Formula & Symmetry & Case & Functional & Remark & Result & experimental value \\
\hline
fcc aluminium & - & - & LDA & - & elastic tensor component C$_{44}$ 38.02 GPa; Poisson's ratio (Voigt–Reuss–Hill average) 0.310; longitudinal acoustic velocity (polycrystalline average) 6.789 km/s; polycrystalline transverse sound velocity 3.562 km/s; θ$_{D}$ from the mean sound velocity 474.4 K & C44 28.2 GPa (fcc, 298 K), Poisson's ratio 0.35 (293 K), longitudinal speed of sound 6350 m/s, or 6.35 km/s (ultrasonic), transverse speed of sound 3.04 km/s (polycrystal, 295 K), Debye temperature 390 K (fcc, 298 K) \\
In$_{2}$Al$_{3}$N$_{5}$ & R3m, no. 160 & +2% biaxial strain parallel to (0001) & PET-MAD-S 1.6+D3(BJ) (machine-learned potential) & - & total energy per atom referenced to zero strain 11.94 meV/atom; average in-plane stress (σ$_{xx}$ + σ$_{yy}$)/2 (tensile > 0) 7.408 GPa & - \\
ZrNbCSi & R3m & - & r²SCAN & doubtful & lattice parameter c 19.46 angstrom; mean distance between the zirconium site and the 3 closest atoms 2.296 angstrom & - \\
δ′-dititanium nitride & - & -0.8% biaxial strain parallel to (001) & GFN1-xTB (tight binding) & - & V/N 12 Å³ per atom & unstrained Ti2N (I41/amd): volume 12.58 Å³/atom (diffraction) \\
VHf$_{2}$NbO$_{8}$ & Cmm2, no. 35 & - & GGA-PBEsol & - & ΔE$_{f}$ -3.1 eV atom⁻¹ & - \\
CsCl-type VRu & - & - & GGA-PBEsol & without LO-TO splitting & ω$_{max}$(Γ) 92 cm^-1 & - \\
WTi$_{3}$Si$_{4}$ & Pmm2, no. 25 & at p = 8 GPa & LAK & - & V/N 14 Å³ per atom & - \\
ZnV2Se4 & Fd-3m & - & MACE-MPA-0 (machine-learned potential) & - & Hill shear modulus 20.76 GPa; polycrystalline Young's modulus (Hill) 56.42 GPa; elastic tensor component C$_{11}$ 88.67 GPa; elastic tensor component C$_{12}$ 55.76 GPa; elastic tensor component C$_{44}$ 24.25 GPa; Poisson's ratio (Voigt–Reuss–Hill average) 0.359 & - \\
antifluorite sodium monoxide & - & - & GGA-PBE & - & mass density 2.356 g/cm3; mean nearest-neighbour distance 2.421 angstrom; lattice constant a 5.591 angstrom; shortest Na–X distance (X any atom) 2.421 angstrom & density 2.39 g/cm³ (fluorite, X-ray), a = 5.55 Å (295 K) \\
In$_{2}$SeS & - & nanosheet, biaxial in-plane strain ε = +1.5% & GGA-PBE & doubtful & CBM depth below vacuum 4.6 eV & - \\
AlB$_{3}$P$_{4}$ & Imm2, no. 44 & - & GFN1-xTB (tight binding) & - & V/N 19 Å³ per atom & - \\
CsCoB$_{3}$F$_{12}$ & Cm, no. 8 & - & PBE+U & - & maximum spin magnetic moment on a single atom 2.820 μ_B & - \\
GeCuTe2 & P4/mmm & - & PET-OMat-S (machine-learned potential) & without LO-TO splitting & ω$_{max}$(Γ) 100 cm^-1 & - \\
delta-tantalum(III) nitride & - & - & GGA-PBE & - & N(E) within ~0.2 eV of E$_{F}$ 0.408 states/eV per atom & - \\
YHf$_{2}$Zr & P-6m2, no. 187 & - & GGA-PBEsol & - & ΔE$_{f}$ 0.1 eV atom⁻¹ & - \\
HgZnTe$_{2}$ & P-4m2, no. 115 & - & PBEsol+U & - & elastic tensor component C$_{33}$ 60.79 GPa; elastic tensor component C$_{44}$ 25.28 GPa; Poisson's ratio (Voigt–Reuss–Hill average) 0.325; longitudinal acoustic velocity (polycrystalline average) 3.170 km/s; polycrystalline transverse sound velocity 1.613 km/s; θ$_{D}$ from the mean sound velocity 171.5 K & - \\
CSi$_{7}$ & Amm2, no. 38 & under biaxial strain of +2.4% in the (100) plane, other dimensions fixed & MEAM (force field) & - & total energy per atom referenced to zero strain 16.29 meV/atom; average in-plane stress (σ$_{xx}$ + σ$_{yy}$)/2 (tensile > 0) 5.862 GPa & - \\
moganite (silicon(IV) oxide) & - & +2% uniaxial deformation along [001], cell otherwise fixed & r²SCAN & doubtful & harmonic average of the effective mass of holes over crystal directions 3.173 m0 & - \\
Fe$_{5}$Co$_{2}$Pd$_{2}$Ni & Amm2, no. 38 & +2% uniaxial deformation along [100], cell otherwise fixed & GGA-PBEsol & - & mean nearest-neighbour distance 2.442 angstrom; smallest first-neighbour distance of cobalt 2.346 angstrom; largest Co–ligand distance in the first coordination shell 2.858 angstrom & - \\
CdInAlTe$_{4}$ & - & nanosheet & TPSS & - & electron effective mass m* 0.14 m0 & - \\
thortveitite-type magnesium diarsenate & - & - & GGA-PBEsol & - & V/N 12 Å³ per atom & volume 11.77 Å³/atom (diffraction) \\
CoBr2 & P-3m1 & spins alternating (0001) planes & LDA & - & net spin moment 0.0 μB per atom & - \\
B2 TiRu & Pm-3m & - & GGA-PBEsol & - & V/N 14 Å³ per atom & volume 14.42 Å³/atom (diffraction) \\
Hf$_{2}$Au & I4/mmm, no. 139 & +1.5% biaxial strain parallel to (001) & GGA-PBE & - & V/N 21 Å³ per atom & unstrained Hf2Au (I4/mmm): volume 20.19 Å³/atom (diffraction) \\